Compound; Space group; System; Functional; Remark; Result; expt.
NbWC; P4/nmm, No. 129; -; rSCAN; -; DOS within ~0.2 eV of EF 0.467 states/eV per atom; -
La2SeF2Cl2; R-3m, No. 166; -2.4% uniaxial strain along [1-100]; r²SCAN+D3(BJ); -; calculated lowest direct band-gap energy E_dir 2.958 eV; -
RbMg4P2As; P4/mmm, No. 123; -; HSE06; -; formation enthalpy -0.7 eV atom⁻¹; -
Al4Se3STe2; C2, No. 5; -; HSE06; -; "crystal density 4.045 g cm⁻³; average nearest-neighbor distance 2.431 Å; cell parameter a 6.423 Å; b 13.25 Å; c 6.545 Å; β angle of the conventional unit cell 111.3 °"; -
AgLa2Y; P4/mmm, No. 123; -; HSEsol; -; DOS within ~0.2 eV of EF 0.975 states/eV per atom; -
AgZn2I5; P1; -; HSE06; -; calculated energy gap 3.5 eV; -
Zn2Hg4Se5Te; P3m1, No. 156; -; Stillinger-Weber (force field); -; frequency of the lowest Γ-point optical mode (negative values denote imaginary frequencies) 21.96 cm⁻¹; -
Si2Se; Cmcm; at 2 GPa; vdW-DF-C09; -; calculated energy gap 0.0 eV; -
BSeF; Amm2; -; mBJ; doubtful; CBM effective mass 0.81 m_0; -
VFe2; Immm, No. 71; -; r²SCAN; "doubtful; without LO-TO splitting"; top zone-centre optical mode 302 cm⁻¹; -
FrK3Br4; Cmmm, No. 65; on the lattice of FrRb3Br4; B1WC; -; calculated lowest direct band-gap energy E_dir 5.143 eV; -
Fe5Ni; P4/mmm, No. 123; +3% uniaxial strain along [001], other dimensions held; PBEsol; "not the ground state; without LO-TO splitting"; top zone-centre optical mode 304 cm⁻¹; -
Zr2Ta2SiGe; Cmcm; -; r²SCAN; -; formation enthalpy -0.7 eV atom⁻¹; -
W2B; I4/mcm; -; PET-OMat-S (machine-learned potential); -; formation enthalpy -0.2 eV atom⁻¹; formation enthalpy = -65.3 kJ/mol, or -0.226 eV/atom (tetragonal C16 CuAl2-type, 298 K)
Al4PAs2Sb; P-42m, No. 111; -; PBEsol; -; "frequency of the lowest Γ-point optical mode (negative values denote imaginary frequencies) 80.21 cm⁻¹; directionally averaged lattice thermal conductivity κL at 300 K 35.05 W/mK; lattice thermal conductivity perpendicular to the c axis at 300 K 34.41 W/mK; c-axis κ_lat at 300 K 36.34 W/mK; directionally averaged lattice thermal conductivity at 300 K without isotope scattering 35.66 W/mK"; -
TiSi2-type RuAl2; -; +0.75% uniaxial strain along [010]; PBEsol; doubtful: the gap is so narrow that the bands may be crossed or inverted; calculated lowest direct band-gap energy E_dir 1.217 eV; -
calcite-type ZnCO3; -; -1% biaxial strain in the (11-20) plane; PET-MAD-S 1.6 (machine-learned potential); -; cell volume per atom 9 Å³/atom; unstrained ZnCO3 (R-3c): volume = 9.39 Å³/atom (diffraction)
LaAuSe2; Pnnm; -; SevenNet-l3i5 (machine-learned potential); -; B0 37 GPa; -
W2N; R-3m, No. 166; at 8 GPa; r²SCAN+SOC; -; cell volume per atom 12 Å³/atom; -
Ti2AgAl3; Cmmm, No. 65; -0.75% biaxial strain in the (010) plane; PBEsol; -; frequency of the lowest Γ-point optical mode (negative values denote imaginary frequencies) 118.8 cm⁻¹; -
chalcopyrite ZnGeSb2; I-42d, No. 122; +1.5% biaxial strain in the (001) plane; LDA; -; "energy difference ΔE with respect to the unstrained lattice 3.152 meV/atom; average in-plane stress (tensile positive) 1.227 GPa"; -
Na2GeSeTe; P21/m; -; vdW-DF-cx; doubtful; harmonic average of the effective mass of holes over crystal directions 0.343 m_0; -
Mg2Zn5S5Te2; R3m, No. 160; -; r²SCAN; -; CBM effective mass 0.20 m_0; -
Ba6SiGeO2; Imm2, No. 44; at 2 GPa; LDA; -; cell volume per atom 27 Å³/atom; -
La6MnZnN2; I4/mmm, No. 139; +2.4% biaxial strain in the (110) plane, other dimensions held; PBEsol; -; frequency of the lowest Γ-point optical mode (negative values denote imaginary frequencies) 38.37 cm⁻¹; -
KAsF4; C2, No. 5; -; TASK; doubtful; CBM effective mass 1.99 m_0; -
NiPdZn5; P4/mmm, No. 123; -; LDA; -; calculated energy gap 0.0 eV; -
Ba2AgAuSb2; Pc, No. 7; -; WC; -; calculated energy gap 0.0 eV; -
BaAgAuSiSe4; C2; -; PET-OMat-S (machine-learned potential); -; "VRH shear modulus G 10.05 GPa; E_Hill 26.97 GPa; Γ-point frequency of the computational cell's topmost phonon branch 398.7 cm⁻¹; alloy formation enthalpy from the I222 parent compounds BaAu2SiSe4 and BaAg2SiSe4 0.820 meV/atom; polycrystalline Poisson's ratio ν (Hill average) 0.342; speed of sound (longitudinal, polycrystalline) 2.675 km s⁻¹"; -
Ni4N; Pm-3m; -2.4% biaxial strain in the (001) plane; r²SCAN; -; net magnetic moment μ 0.4 μ_B/atom; -
Au2InPdSb2; R3m, No. 160; -; PBEsol; -; formation enthalpy -0.1 eV atom⁻¹; -
Ga2GeS; I-42d, No. 122; -; PBEsol; without LO-TO splitting; top zone-centre optical mode 291 cm⁻¹; -